* Ge3Si3N8 (R3): DFT (LDA) (remark: without LO-TO splitting) maximum zone-center phonon frequency (no LO-TO splitting) 911 1/cm
* GdGaO3 (R3c): MACE-MPA-0 (machine-learned potential) V/N 11.7 Å^3/atom
* SrMnSbF (P4/nmm), -1.5% uniaxial strain along [001]: DFT (PBEsol) V/N 20.6 Å^3/atom
* wadsleyite (Mg2SiO4) (Imma), -1% uniaxial strain along [001]: DFT (PBEsol) V/N 9.6 Å^3/atom; vs measured: unstrained Mg2SiO4 (Imma): volume = 9.61 Å³/atom (diffraction)
* CoAg (P6_3/mmc), ISPIN = 1: DFT (PBE) V/N 14.1 Å^3/atom
* As2FeAlS6 (R3m): DFT (LDA) electronic density of states near the Fermi level (within about 0.2 eV) 0.492 states/eV per atom, spin polarisation of the electronic states near the Fermi level -48.80 %, largest local magnetic moment (spin contribution) 1.837 μ_B
* CPb2 (Imma): DFT (LDA) computed band gap 0.00 eV
* ferroelectric LiTaO3, +2.4% biaxial strain parallel to (0001): DFT (PBEsol) a-axis lattice constant 5.263 angstrom, lattice parameter c 13.59 angstrom, mass density 7.212 g cm⁻³, avg. NN distance rNN 1.962 angstrom, minimum first-shell distance around Li 2.120 angstrom, distance from lithium to the furthest atom in its first coordination sphere 2.304 angstrom; vs measured: unstrained LiTaO3 (3m, R3c): density = 7.45 g/cm³ (single crystal); unstrained LiTaO3 (rhombohedral R3c): a = 5.154, c = 13.784 Å
* RbYOTe (Pmm2), -2.25% biaxial strain parallel to (001): DFT (PBEsol) softest optical mode frequency at q = 0 (negative if unstable) 40.45 1/cm
* Y8O8STe3 (P4/mmm), under 4 GPa pressure: DFT (PBEsol) V/N 17.3 Å^3/atom
* InNbO2 (R-3m), at the lattice parameters of ErNbO2: DFT (PBEsol) avg. NN distance rNN 2.165 angstrom, average In-site bond length (6 nearest neighbors) 2.623 angstrom
* B11 TiAg (P4/nmm), -0.75% uniaxial strain along [100]: DFT (PBEsol) softest optical mode frequency at q = 0 (negative if unstable) 96.39 1/cm